DFT results

Calculations on rhombohedral ordered MgSe$_{0.2}$S$_{0.8}$ (R3m) with HSE06+D3 yield a calculated band gap of 3.52 eV.
Calculations on monoclinic O$_2$W (P2$_1$/c) with r2SCAN+U yield a shear modulus of 79 GPa and a Young's modulus of 201 GPa.
Calculations on Ta3AuC2As (P21/m) with PBEsol yield a formation energy of -0.51 eV per atom.
With r2SCAN+U, we obtain for triclinic BaF$_{48}$V$_{15}$ (P-1) a shear modulus of 32 GPa and a Young's modulus of 70 GPa.
Calculations on rhombohedral CuF$_6$Na$_3$ (R-3) with r2SCAN+U (remark: the magnetic order is undecided) yield a largest atomic moment of 1.24 μB, a magnetisation of 0.10 T and a lead of parallel spins over the best other order of 0.0 meV per magnetic atom.
With r2SCAN, we obtain for monoclinic As$_4$C$_6$MgNb$_8$ (P2/m) a formation energy of -0.57 eV per atom.
With r2SCAN, we obtain for the (311) face of half-Heusler GaLiSn (F-43m) a surface energy of 0.89 J/m².
Calculations on SiOS3 (P31) with r2SCAN yield a net magnetic moment of 0.00 μB per atom.
With DD-r2SCANH with spin-orbit coupling, we obtain for H3 K1 Zn1 (P2₁2₁2₁) a calculated band gap of 6.68 eV.
Calculations on tetragonal CsNi$_4$P$_3$ (P4/mmm) with r2SCAN yield a density of 5.62 g/cm³, an energy above competing phases of 47 meV/atom, a cohesive energy of 4.21 eV/atom and a states at Fermi level of 0.60 per eV per atom.
Calculations on tetragonal FeNi$_4$O$_5$ (I4/m) with r2SCAN+U yield a shear modulus of 95 GPa and a Young's modulus of 247 GPa.
With r2SCAN, we obtain for the (101) surface of Ru2NbGe (I4/mmm) a surface energy of 2.10 J/m².
With r2SCAN+rVV10, we obtain for the (010) face of orthorhombic BIS (Pca2$_1$) a surface energy of 0.17 J/m².
Calculations on MoReON3H2 (Pm) with the RPA on parting layers (on PBEsol's orbitals, with r2SCAN+rVV10's spacing and relaxation) yield an exfoliation energy by the RPA of 94.1 meV/Å².
With the study of adsorption in HSE06+D4 (starting from r2SCAN's structures), we obtain for the (001) face of orthorhombic AgInZr (Pnma) an adsorption energy of H by HSE06+D4 of -0.36 eV, an adsorption energy of OH by HSE06+D4 of -0.12 eV and an adsorption energy of H less that of OH by HSE06+D4 of -0.24 eV.
Calculations on RhMo2O6 (P42/mnm) with r2SCAN yield a largest atomic moment of 0.25 μB, a magnetisation of 0.00 T, a size of the spin polarisation at Fermi level of 0.00 % and a lead of parallel spins over the best other order of -6 meV per magnetic atom.
With PBEsol, we obtain for hexagonal C$_4$Ga$_2$Nb$_5$ (P6$_3$/mmc) a volume of 13.1 Å³ per atom.
Calculations on the (010) surface of Zr3As (Cmcm) with r2SCAN yield a work function of 3.65 eV.
With PBEsol, we obtain for MnRh2ZnSb (P4/nmm) a net magnetic moment of 0.00 μB per atom.
Calculations on I-site Te (TeI) in orthorhombic AgI$_3$Li$_2$ (Cmc2$_1$) with the study of a defect (r2SCAN+rVV10, against HSE06's band edges) yield a defect's formation energy in mid-gap, under the growth that favours it of 1.01 eV.
Calculations on monoclinic Na$_3$Se$_4$V (P2$_1$/c) with HSE06 yield a calculated band gap of 1.84 eV.
With r2SCAN, we obtain for rhombohedral C$_2$LiS$_2$TaTiZr (R3m) a density of 6.34 g/cm³, an energy above competing phases of 55 meV/atom, a cohesive energy of 6.40 eV/atom and a states at Fermi level of 0.18 per eV per atom.
Experimentally, PrVO4 (I41/amd) has a band gap of 3.06 eV (optical absorption). Calculations on PrVO4 (I41/amd) with HSE06 (remark: 4f levels left out) yield a calculated band gap of 4.53 eV.
Calculations on KC4Bi2Se (P2/m) with r2SCAN+rVV10 yield a net magnetic moment of 0.00 μB per atom.